First-principles data

CaZnO2 (I41/amd) | r2SCAN | density 4.794 g/cm³ | mean distance to the nearest neighbour 2.080 Å | lattice constant a 4.690 Å | lattice constant c 8.656 Å | mean distance from the Ca site to its 6 nearest neighbours 2.345 Å
LaRhSi (P4/nmm) | PBEsol | density 7.331 g/cm³ | mean distance to the nearest neighbour 2.644 Å | lattice constant a 4.073 Å | lattice constant c 7.369 Å | mean distance from the La site to its 14 nearest neighbours 3.407 Å
K6S2Se (I4/mmm) | PBEsol (remark: doubtful) | density 2.034 g/cm³
Al2SSe2 (I41md) | r2SCAN+D3(BJ) | density 3.042 g/cm³ | mean distance to the nearest neighbour 2.283 Å | lattice constant a 6.934 Å | lattice constant c 11.08 Å | shortest distance from Al to another atom 2.204 Å
PdPt5 (C2/m) | r2SCAN | density 19.69 g/cm³ | mean distance to the nearest neighbour 2.766 Å | lattice constant a 12.12 Å | lattice constant b 2.776 Å | lattice constant c 5.569 Å | β of the conventional cell 103.1 °
SrIn2O4 (Ama2) | r2SCAN | density 5.161 g/cm³ | mean distance to the nearest neighbour 2.094 Å | lattice constant a 8.930 Å | lattice constant b 9.369 Å | lattice constant c 5.865 Å | mean distance from the In site to its 4 nearest neighbours 2.054 Å
Pb2BiNbO6 (R3) | r2SCAN+rVV10 | density 8.609 g/cm³ | mean distance to the nearest neighbour 2.121 Å | lattice constant a 5.933 Å | lattice constant c 15.42 Å | mean distance from the Pb site to its 3 nearest neighbours 2.409 Å
CdIn2SiO6 (R-3) | r2SCAN | density 6.815 g/cm³ | mean distance to the nearest neighbour 1.912 Å | lattice constant a 5.440 Å | lattice constant c 13.29 Å | mean distance from the Si site to its 6 nearest neighbours 1.805 Å
CaCuP (P63/mmc) | r2SCAN | density 4.054 g/cm³ | mean distance to the nearest neighbour 2.560 Å | lattice constant a 4.014 Å | lattice constant c 7.901 Å | mean distance from the Ca site to its 6 nearest neighbours 3.045 Å; vs expt.: a = 4.06, c = 7.811 Å (powder XRD)
Ca2AgGaTe4 (I-42m) | r2SCAN | density 4.269 g/cm³ | mean distance to the nearest neighbour 2.775 Å | lattice constant a 6.637 Å | lattice constant c 13.56 Å | mean distance from the Ca site to its 4 nearest neighbours 3.046 Å
AuSn (I4/mmm) | r2SCAN (remark: doubtful) | density 11.37 g/cm³; vs expt.: AuSn (P63/mmc): density = 11.833 g/cm³ (287.8 K, specific gravity of alloy at this composition)
NaLuO2 (I41/amd) | r2SCAN | density 7.484 g/cm³ | mean distance to the nearest neighbour 2.244 Å | lattice constant a 4.531 Å | lattice constant c 9.941 Å | mean distance from the Lu site to its 6 nearest neighbours 2.264 Å
HgTaPd (P4/nmm) | PBEsol | density 15.28 g/cm³ | mean distance to the nearest neighbour 2.820 Å | lattice constant a 2.869 Å | lattice constant c 12.88 Å | mean distance from the Ta site to its 14 nearest neighbours 3.043 Å
Hf3Zn2CdGa6 (C2/m) | r2SCAN | density 9.872 g/cm³ | mean distance to the nearest neighbour 2.830 Å | lattice constant a 9.844 Å | lattice constant b 5.817 Å | lattice constant c 7.036 Å | β of the conventional cell 91.77 °
ordered Sr0.25Ca0.75Te (Cmmm) | r2SCAN | density 4.414 g/cm³ | mean distance to the nearest neighbour 3.205 Å | lattice constant a 9.144 Å | lattice constant b 12.93 Å | lattice constant c 4.571 Å | mean distance from Te to its 6 nearest neighbours 3.233 Å
BaPt2Cu2 (I4/mmm) | r2SCAN | density 10.97 g/cm³ | mean distance to the nearest neighbour 2.706 Å | lattice constant a 4.326 Å | lattice constant c 10.59 Å | mean distance from the Cu site to its 4 nearest neighbours 2.552 Å
V3Au5 (Amm2) | r2SCAN | density 14.30 g/cm³ | mean distance to the nearest neighbour 2.808 Å | lattice constant a 4.613 Å | lattice constant b 5.844 Å | lattice constant c 9.803 Å | mean distance from the Au site to its 12 nearest neighbours 2.863 Å
Cs2SeN2 (R-3m) | HSE06 | density 3.829 g/cm³ | mean distance to the nearest neighbour 2.505 Å | lattice constant a 6.048 Å | lattice constant c 15.31 Å | mean distance from the Se site to its 14 nearest neighbours 3.864 Å
ScIn2GaN4 (R3m) | PBEsol | density 7.302 g/cm³ | mean distance to the nearest neighbour 2.233 Å | lattice constant a 3.193 Å | lattice constant c 30.93 Å | mean distance from the Ga site to its 6 nearest neighbours 2.182 Å
VAu (P4/mmm) | r2SCAN | density 13.56 g/cm³ | mean distance to the nearest neighbour 2.712 Å | lattice constant a 2.712 Å | lattice constant c 4.126 Å | mean distance from the Au site to its 12 nearest neighbours 2.782 Å
TaV2C3 (P4/nmm) | PBEsol | density 9.185 g/cm³ | mean distance to the nearest neighbour 2.054 Å | lattice constant a 3.016 Å | lattice constant c 12.67 Å | mean distance from the V site to its 6 nearest neighbours 2.109 Å
GePb2 (P3m1) | r2SCAN | density 7.667 g/cm³ | mean distance to the nearest neighbour 2.775 Å | lattice constant a 4.575 Å | lattice constant c 23.28 Å | mean distance from the Pb site to its 4 nearest neighbours 2.903 Å
MgNiO2 (P4/mmm) | r2SCAN | density 5.183 g/cm³ | mean distance to the nearest neighbour 2.094 Å | lattice constant a 2.966 Å | lattice constant c 4.187 Å | mean distance from the Ni site to its 4 nearest neighbours 2.096 Å
NbAl (Fd-3m) | r2SCAN | density 5.987 g/cm³ | mean distance to the nearest neighbour 2.785 Å | lattice constant a 6.431 Å | mean distance from the Nb site to its 8 nearest neighbours 2.785 Å